formula & space group & system & functional & result & measured \\
\hline
L10 AgAu & P4/mmm & +2% uniaxial strain along [100] & DFT-r2SCAN & lattice constant c 4.107 Å; theoretical density 14.50 g/cm^3; ⟨ε⊥⟩ -0.817 % & - \\
NaCuO & I4/mmm, tetragonal & -1.5% uniaxial strain parallel to [100] & DFT-PBE & lattice constant c 4.757 Å; theoretical density 3.643 g/cm^3; average nearest-neighbor distance 2.027 Å; d_min(O–first shell) 1.848 Å; longest O–X distance (X = first-shell neighbor) 1.849 Å; ⟨ε⊥⟩ 0.460 % & unstrained NaCuO (I4/mmm): a = 8.87, c = 4.67 Å (diffraction) \\